First-principles data

With r²SCAN, we obtain for Bi₂InPd₇Sb₂ [C2/m, No. 12] a volume per atom of 20.6 Å³/atom.

With r²SCAN, we obtain for MgPbCaO₄ [Imma, No. 74] a volume per atom of 13.9 Å³/atom.

Calculations on SrCaAg [Pnma] with r²SCAN yield a volume per atom of 34.0 Å³/atom.

Calculations on Ir₃Rh₁₂Co [P4/mmm, No. 123] with r²SCAN yield a volume per atom of 13.7 Å³/atom.

With r2SCAN+rVV10, we obtain for AuRb₃Br₆ [Immm, No. 71] a volume per atom of 34.7 Å³/atom.

Calculations on Nb2PtSe6 [C2/m] with r2SCAN+rVV10 yield a volume per atom of 22.2 Å³/atom.

Calculations on ordered NaBr₀.₇₅Cl₀.₂₅ [Pm-3m, No. 221] with r2SCAN+rVV10 yield a volume per atom of 24.7 Å³/atom.

With r²SCAN, we obtain for Sn₃Pd₂RhLa₃ [P-62m, No. 189] a volume per atom of 23.7 Å³/atom.

With r2SCAN+rVV10, we obtain for PuCd₂Cs₃Cl₉ [P-3m1, No. 164] a volume per atom of 30.9 Å³/atom.

With r²SCAN, we obtain for PdMn₂Ti₃ [P4/mmm, No. 123] a volume per atom of 13.8 Å³/atom.

Calculations on NiAgAu2 [P4/mmm] with r²SCAN yield a volume per atom of 15.7 Å³/atom.

With r²SCAN, we obtain for Fe3Ni4 [Immm] a volume per atom of 11.1 Å³/atom.

Calculations on Zr3V2Ge3 [P63/mcm] with r²SCAN yield a volume per atom of 17.5 Å³/atom.

Calculations on VAgOF₄ [P2₁/c, No. 14] with r²SCAN yield a volume per atom of 13.0 Å³/atom.

Calculations on MnInAlS4 [I-4] with r²SCAN yield a volume per atom of 23.2 Å³/atom.

Calculations on Sc2Zr [C2/m] with r²SCAN yield a volume per atom of 24.2 Å³/atom.

Calculations on K3MnCr2S6 [C2/m] with r²SCAN yield a volume per atom of 20.7 Å³/atom.

Calculations on CrRu5Al4 [P4/mmm] with r²SCAN yield a volume per atom of 13.2 Å³/atom.

Calculations on Al₂RuNi [P4/mmm, No. 123] with r²SCAN yield a volume per atom of 12.6 Å³/atom.

With r²SCAN, we obtain for In₂CaO₄ [Pnma, No. 62] a volume per atom of 12.6 Å³/atom.

With r²SCAN, we obtain for MoHf₃B₄ [Pm, No. 6] a volume per atom of 12.1 Å³/atom.

Calculations on SrCa3Pt2 [Pmc21] with r²SCAN yield a volume per atom of 27.1 Å³/atom.

As measured, Rb2S2 (R-3m) has a volume of 39.38 Å³/atom (diffraction). Calculations on Rb₂S₂ [P-62m, No. 189] with r2SCAN+rVV10 yield a volume per atom of 33.9 Å³/atom.

Calculations on TiMnPtAl [F-43m] with r²SCAN yield a volume per atom of 13.6 Å³/atom.

Calculations on Ti2Ir2Sn [P4/mbm] with r²SCAN yield a volume per atom of 16.6 Å³/atom.

Calculations on MgK₂Br₃F [Immm, No. 71] with r2SCAN+rVV10 yield a volume per atom of 25.7 Å³/atom.

Calculations on Bi₂LaSb [P4/mmm, No. 123] with r2SCAN+rVV10 yield a volume per atom of 29.9 Å³/atom.

With r²SCAN, we obtain for Sn₂Al₂Sr [P-3m1, No. 164] a volume per atom of 28.1 Å³/atom.

Calculations on Nb4AgSnC2 [P-6m2] with r²SCAN yield a volume per atom of 15.6 Å³/atom.

Calculations on ZrPt5Ga [P4/mmm] with r²SCAN yield a volume per atom of 16.4 Å³/atom.

With r²SCAN, we obtain for PdTi₆Ge [Pm-3, No. 200] a volume per atom of 16.0 Å³/atom.

With r2SCAN+rVV10, we obtain for CuSbSe₂ [Pm, No. 6] a volume per atom of 25.1 Å³/atom.